FeAl [Pm-3m] by MS-B86bl → calculated VBM–CBM gap 0.00 eV [observed: band gap = 0 eV (metallic, no gap)]
hexagonal Sc4InAl [P-6m2] by LDA (VWN) → calculated VBM–CBM gap 0.00 eV
hexagonal RbCdCl3 [P63/mmc] by rev-vdW-DF2 → calculated minimum direct energy gap 3.438 eV
tetragonal Cd2HgSTe2 [I-4m2] by r²SCAN → cell volume per atom 31.8 Å³/atom
rhombohedral InGaAl2N4 [R-3m], +2% (0001) biaxial strain by r²SCAN → cell volume per atom 10.0 Å³/atom
ScHfMo4 [F-43m] by r²SCAN+SOC → cell volume per atom 18.0 Å³/atom
OsOBr2 [Immm] by LDA (remark: doubtful: it includes the strain energy of another functional's geometry) → formation energy from the elements -0.83 eV/atom
monoclinic K3Ag2AuCl6 [C2/m] by PBEsol → mean clamped-ion dielectric constant 2.397, n∞ (orientational average) 1.548
hexagonal Li2Be2PAs [P-6m2] by r²SCAN → cell volume per atom 14.8 Å³/atom
MgPt2In [I4/mmm] by HSE06 (remark: without LO-TO splitting) → highest Γ-point phonon frequency 286 cm^-1
orthorhombic RhNiCu2 [Pmm2] by r²SCAN+rVV10 → magnetic moment 0.36 μB/atom
Pd5Ag2Cu [I4/mmm] by EAM (force field) (remark: without LO-TO splitting) → highest Γ-point phonon frequency 217 cm^-1